{"formula": "A15 V3Ir", "xc": "LAK", "DOS near E_F (about ±0.2 eV) [states/eV per atom]": 0.440}
{"formula": "CsKPdC2", "sg": "P3m1, No. 156", "xc": "LDA", "CBM effective mass [m₀]": 0.50}
{"formula": "tetragonal palladium oxide", "sg": "P42/mmc, No. 131", "xc": "r2SCAN", "lattice constant a [angstrom]": 3.056, "c-axis lattice parameter [angstrom]": 5.371, "D_calc [g/cm3]": 8.105, "nearest-neighbor distance averaged over all atoms [angstrom]": 2.034, "mean O–neighbor distance (4 nearest neighbors) [angstrom]": 2.034, "experiment": "a = 3.046, c = 5.339 Å, density 8.31 g/cm³"}
{"formula": "TaMn4Ru", "sg": "F-43m", "case": "+2% biaxial strain in the (111) plane", "xc": "HISS", "calculated bandgap energy [eV]": 0.00}
{"formula": "KLiTa2O6", "sg": "Fm-3m, No. 225", "xc": "BLYP", "θ_D from the mean sound velocity [K]": 582.1}
{"formula": "Cs3K3Br2ClI3", "sg": "Cm", "xc": "HISS", "calculated bandgap energy [eV]": 5.22}
{"formula": "Sc3Ru2Cu", "sg": "P4/mmm, No. 123", "xc": "r2SCAN", "enthalpy of formation [eV per atom]": -0.55}
{"formula": "rutile tin dioxide", "sg": "P42/mnm, No. 136", "case": "biaxially strained by -3.6% in the (100) plane, cell otherwise fixed", "xc": "HSE06", "calculated minimum direct band gap [eV]": 3.965, "strain energy per atom [meV atom⁻¹]": 52.46, "direction-averaged in-plane stress σ_ip (positive for tension) [GPa]": -20.05, "experiment": "SnO2 (P42/mnm): band gap 3.5 eV (n-type electrode)"}
{"formula": "Sn2Ge4SiC", "sg": "Fmm2, No. 42", "case": "uniaxial strain ∥ [001]: +0.8%", "xc": "AM05", "calculated bandgap energy [eV]": 0.00}
{"formula": "HfZrPtSe6", "sg": "P3m1, No. 156", "xc": "rVV10", "DOS near E_F (about ±0.2 eV) [states/eV per atom]": 0.098, "VRH shear modulus G [GPa]": 24.34, "Young's modulus (Voigt–Reuss–Hill average) [GPa]": 60.43, "elastic constant C11 [GPa]": 118.9, "elastic constant C12 [GPa]": 30.19, "elastic constant C13 [GPa]": 15.79}
{"formula": "half-Heusler LiZnAs", "sg": "F-43m", "case": "at 1.5 GPa", "xc": "PBEsol", "remark": "without LO-TO splitting", "top zone-centre optical mode [cm⁻¹]": 344}
{"formula": "Cd4MgSe2Te3", "sg": "R3m, No. 160", "xc": "PBEsol", "VRH shear modulus G [GPa]": 14.03, "Young's modulus (Voigt–Reuss–Hill average) [GPa]": 38.01, "elastic constant C11 [GPa]": 66.12, "elastic constant C12 [GPa]": 33.63, "elastic constant C13 [GPa]": 30.51}
{"formula": "SrCdWMoO8", "sg": "I-4", "xc": "HSE06", "lowest optical-branch frequency at the BZ center (negative for an imaginary mode) [cm⁻¹]": 72.32}
{"formula": "HfCu5Al4", "sg": "P4/mmm, No. 123", "xc": "r2SCAN", "mean atomic volume [Å³ per atom]": 13.6}
{"formula": "Hf4ZnC2S", "sg": "P-6m2, No. 187", "xc": "r2SCAN", "mean atomic volume [Å³ per atom]": 15.6}
{"formula": "ScAgSe2", "sg": "R3m", "case": "-1.5% uniaxial strain along [0001]", "xc": "r2SCAN", "average strain perpendicular to the loading direction [%]": 0.560}
{"formula": "Al2Ga2GeAs2Se", "sg": "C2, No. 5", "xc": "HSE06", "mean Ga–neighbor distance (4 nearest neighbors) [angstrom]": 2.490, "mean Al–neighbor distance (4 nearest neighbors) [angstrom]": 2.471}
{"formula": "Al3Ga2Sb2As3", "sg": "Cm", "xc": "PET-OMAD-S (machine-learned potential)", "remark": "without LO-TO splitting", "top zone-centre optical mode [cm⁻¹]": 345}
{"formula": "scheelite-type yttrium orthovanadate", "sg": "I41/a, No. 88", "xc": "r2SCAN", "mean atomic volume [Å³ per atom]": 11.8, "experiment": "YVO4 (I41/amd): volume 13.28 Å³/atom (diffraction)"}
{"formula": "CoAlCu", "sg": "I4mm, No. 107", "xc": "r2SCAN", "lowest optical-branch frequency at the BZ center (negative for an imaginary mode) [cm⁻¹]": 212.0}
{"formula": "CrCuTe4", "sg": "P2/m, No. 10", "xc": "HSE06", "mean atomic volume [Å³ per atom]": 27.0}
{"formula": "Cs5HBrF3", "sg": "Cm, No. 8", "xc": "PBEsol", "polycrystalline transverse sound velocity [km s⁻¹]": 1.261, "θ_D from the mean sound velocity [K]": 132.8, "orientationally averaged effective hole mass (harmonic average) [m₀]": 1.150}
{"formula": "HfW3C2As2", "sg": "P3m1, No. 156", "case": "lattice fixed to that of HfTa3C2As2", "xc": "HSEsol+SOC", "DOS near E_F (about ±0.2 eV) [states/eV per atom]": 0.394}
{"formula": "IrSn2", "sg": "Fm-3m, No. 225", "xc": "MGGAC", "DOS near E_F (about ±0.2 eV) [states/eV per atom]": 0.380, "Fermi-surface average of v_F [10⁵ m/s]": 8.449}
{"formula": "SrSn3Se4", "sg": "Cmmm", "xc": "PET-OMat-S (machine-learned potential)", "lowest optical-branch frequency at the BZ center (negative for an imaginary mode) [cm⁻¹]": -60.20}
{"formula": "Ta2NbV2N5", "sg": "P3m1, No. 156", "xc": "HSE06", "DOS near E_F (about ±0.2 eV) [states/eV per atom]": 0.031}
{"formula": "Tl2SnHg2Te4", "sg": "C2/m, No. 12", "xc": "PBEsol", "VRH shear modulus G [GPa]": 11.48, "Young's modulus (Voigt–Reuss–Hill average) [GPa]": 30.11, "Hill-averaged Poisson ratio": 0.311, "polycrystalline longitudinal sound velocity [km s⁻¹]": 2.229, "polycrystalline transverse sound velocity [km s⁻¹]": 1.167, "θ_D from the mean sound velocity [K]": 123.1}
{"formula": "Hg4ZnSe4Te", "sg": "Imm2, No. 44", "xc": "MACE-MPA-0 (machine-learned potential)", "VRH shear modulus G [GPa]": 14.32, "Young's modulus (Voigt–Reuss–Hill average) [GPa]": 38.44, "Hill-averaged Poisson ratio": 0.342, "polycrystalline longitudinal sound velocity [km s⁻¹]": 2.902, "polycrystalline transverse sound velocity [km s⁻¹]": 1.423, "θ_D from the mean sound velocity [K]": 151.8}
{"formula": "TiSiTe", "sg": "P4/nmm, No. 129", "xc": "PBEsol", "calculated bandgap energy [eV]": 0.00}
{"formula": "NaSnAs", "sg": "P3m1, No. 156", "xc": "WC", "CBM effective mass [m₀]": 0.22}
{"formula": "PbWO4 (lead tungstate)", "sg": "Cmcm, No. 63", "xc": "HSE06", "calculated minimum direct band gap [eV]": 2.449, "orientationally averaged effective hole mass (harmonic average) [m₀]": 0.871, "experiment": "PbWO4 (I41/a): band gap 4.7 eV (thermoluminescence and photocurrent)"}
{"formula": "TiMo3S2Se6", "sg": "P3m1", "xc": "PBEsol", "DOS near E_F (about ±0.4 eV) [states/eV per atom]": 0.158}